First-principles data

compound, symmetry, system, expt., theory, remark, highest optical phonon frequency at Γ [cm⁻¹]
wurtzite AlAs, P63mc, -, "AlAs (zinc blende, F-43m): highest zone-centre phonon = 363 cm⁻¹ (Raman)", TPSS, without LO-TO splitting, 355
wurtzite SiGe, P63mc, +1.2% uniaxial strain along [11-20], "Si0.5Ge0.5 (diamond-type random alloy, Fd-3m): highest zone-centre phonon = 490 cm⁻¹ (film, 300 K, Raman scattering)", GFN1-xTB (tight binding), without LO-TO splitting, 331
antifluorite Li2Se, Fm-3m, -, -, r²SCAN+D3(BJ), without LO-TO splitting, 362
V6SnSb, Pm-3, -, -, DFT (PBE), without LO-TO splitting, 261